r²SCAN+U predicts that NaMnF3 [Pnma] has a density ρ of 3.55 g/cm³ and an energy above the convex hull of competing phases of -8 meV/atom. Experimentally, it has a density of 3.48 g/cm³.

r²SCAN+rVV10, averaged at 300 K predicts that CaNH [R3m] has an avg. mh* of 0.82 m0.

r2SCAN meta-GGA gives Sc4Ni3 [I4/mmm] a density ρ of 4.94 g/cm³, an energy above the convex hull of competing phases of 24 meV/atom, a cohesive energy (E_coh) of 4.68 eV atom⁻¹ and a total DOS at the Fermi energy of 0.79 per eV per atom.

r²SCAN+rVV10 gives Cs3SbOSe3 [Cmc21] a computed energy band gap of 2.17 eV.

HSE06+D3 gives Sc2Se3 [C2/m] an atomic volume of 22.7 Å3/atom.

PBEsol, from the optical spectrum predicts that Li2Pt3Al6 [P-3m1] (wavelength: 633, thickness: 10) has a Drude plasma frequency of 6.59 eV.

GGA-PBEsol predicts that LiPtCu2 [P4/mmm] has a magnetic moment of 0.00 μB/atom.

r²SCAN+rVV10 gives LiCuTeI6 [R3] an atomic volume of 35.1 Å3/atom.

vdW-DF-cx predicts that Bi2SnTe4 [R-3m] has an atomic volume of 33.0 Å3/atom.

evGW0 from r²SCAN predicts that InTiNbO6 [P4_2nm] has a minimum direct band gap (evGW0) of 3.99 eV.

r2SCAN meta-GGA predicts that Cu8Zn15Te6 [P-4m2] has a density ρ of 6.77 g/cm³, a cohesive energy (E_coh) of 2.51 eV atom⁻¹ and a total DOS at the Fermi energy of 0.169 per eV per atom.

r²SCAN with spin-orbit coupling, by independent particles and with the shift to G0W0's gap, where absorption reaches 1 per μm predicts that MgTeCl6 [R3] (gap: G0W0, wavelength: 230, thickness: 500) has a threshold energy hν for an absorption coefficient of 1 per μm including the spin-orbit interaction of 4.66 eV.

phonons alone in PBEsol, at 300 K predicts that ZrNiSiH [P-6m2] has an electron mean free path at 300 K of 4.2 nm.

HSE06 hybrid DFT predicts that Na4LiAlS4 [I222] has an atomic volume of 20.9 Å3/atom.

r2SCAN meta-GGA predicts that PtTl2 [Fm-3m] has an atomic volume of 24.6 Å3/atom. In experiments on PtTl2 (I4/mcm), the volume is 21.58 Å³/atom (diffraction).

r2SCAN meta-GGA predicts that LiW2O6 [Immm] has a magnetic moment of 0.00 μB/atom.